First-principles data

## Cu2ZnIn2S5 (Cm)
DFT (PBEsol) results
volume per atom: 20.5 Å3/atom

## Al7PSb6 (I-4m2), +1% uniaxial strain along [100]
DFT (r2SCAN) results
volume per atom: 28.2 Å3/atom

## Ga4Bi3Sb (I4mm)
DFT (PBEsol) results
volume per atom: 25.3 Å3/atom

## Zn5In2S8 (I-4m2), +1.6% uniaxial strain along [110]
hybrid DFT (HSE06) results
volume per atom: 22.0 Å3/atom

## MnNiSi (P6_3/mmc), at 6 gigapascals
hybrid DFT (HSE06) results
remark: doubtful
volume per atom: 12.0 Å3/atom

## Si5S6 (C2/m)
PET-OMAD-S (machine-learned potential) results
volume per atom: 16.8 Å3/atom

## VNi5 (Cmmm), +1.5% uniaxial strain along [001]
DFT (PBEsol) results
volume per atom: 10.7 Å3/atom

## TiMn2Te6 (P-3m1)
rev-vdW-DF2 results
volume per atom: 25.5 Å3/atom

## Pd2CuSn4 (R-3m), +2% isotropic strain within the (11-20) plane
hybrid DFT (HSE06) results
volume per atom: 21.2 Å3/atom

## Cd3ZnSeTe3 (P3m1)
r²SCAN0 results
volume per atom: 31.5 Å3/atom

## β-quartz SiO2
non-SCC DFTB (tight binding) results
volume per atom: 13.0 Å3/atom
expt.: volume = 13.23 Å³/atom (diffraction)

## V2TiZr2N5 (R3m), [0001] axis strained uniaxially by +1.5%
DFT (r2SCAN) results
volume per atom: 10.2 Å3/atom

## Pt6Cu8SnPb (P-1), -1.5% biaxial strain in the (001) plane
DFT (r2SCAN) results
volume per atom: 14.2 Å3/atom

## W2Co3Ni3 (R32), +0.75% isotropic strain within the (0001) plane
DFT (r2SCAN) results
volume per atom: 11.7 Å3/atom

## TiSiP (P4/nmm)
DFT (PBEsol) results
volume per atom: 14.4 Å3/atom

## BaSrZrTaO6 (P4_2/mmc)
DFT (PBEsol) results
volume per atom: 13.8 Å3/atom

## Mg4LaAl3 (P4/mmm), -1% isotropic strain within the (100) plane
TM results
volume per atom: 23.1 Å3/atom

## BN (P-6m2), [1-100] axis strained uniaxially by +1%
r²SCAN+rVV10 results
volume per atom: 8.8 Å3/atom
expt.: unstrained BN (F-43m): volume = 5.91 Å³/atom (diffraction)

## Zr2VCo2Cu (P-1)
PET-OMat-S (machine-learned potential) results
volume per atom: 14.7 Å3/atom

## TaC (Cmcm)
DFT (PBEsol) results
volume per atom: 12.0 Å3/atom
expt.: TaC (Fm-3m): volume = 11.04 Å³/atom (diffraction)

## SrTeF6 (C2/m)
PET-MAD-S 1.6 (machine-learned potential) results
volume per atom: 20.9 Å3/atom

## Na3CrH6 (C2/m), -1.5% isotropic strain within the (001) plane
hybrid DFT (HSE06) results
volume per atom: 11.1 Å3/atom

## Ca3W2N6 (I4/mmm), +2% biaxial strain in the (001) plane
DFT (r2SCAN) results
volume per atom: 14.0 Å3/atom

## C3H5NS2 (P-1), at 1.5 gigapascals
HSE06+D3 results
volume per atom: 10.3 Å3/atom
expt.: C3H5NS2 (P-1) at ambient pressure: volume = 11.34 Å³/atom (120 K, diffraction)

## hexagonal WC, [11-20] axis strained uniaxially by +3%
DFT (r2SCAN) results
volume per atom: 10.6 Å3/atom
expt.: unstrained WC (P-6m2): volume = 10.38 Å³/atom (diffraction)

## ZrV2O6 (Cm), all spins aligned parallel
DFT (r2SCAN) results
volume per atom: 11.3 Å3/atom

## Mo2WVSe5Te3 (Pm), at 1.5 GPa
rev-vdW-DF2 results
volume per atom: 21.6 Å3/atom

## Pt2Ag3 (I4/mmm)
AM05 results
volume per atom: 15.9 Å3/atom

## Li2ZnSn (F-43m)
hybrid DFT (HSE06) results
volume per atom: 16.9 Å3/atom
expt.: Li2ZnSn (Fm-3m): volume = 18.38 Å³/atom (diffraction)

## ScTiCu4In2 (P4/mmm), P4/mmm ordering, 67% unlike pairs
DFT (r2SCAN) results
volume per atom: 16.1 Å3/atom

## LaCuO3 (Pm-3m)
vdW-DF-cx results
volume per atom: 11.3 Å3/atom
expt.: LaCuO3 (P4/mmm): volume = 11.59 Å³/atom (diffraction)

## NbPdSi (Pnma), [100] axis strained uniaxially by +1%
HISS results
volume per atom: 14.9 Å3/atom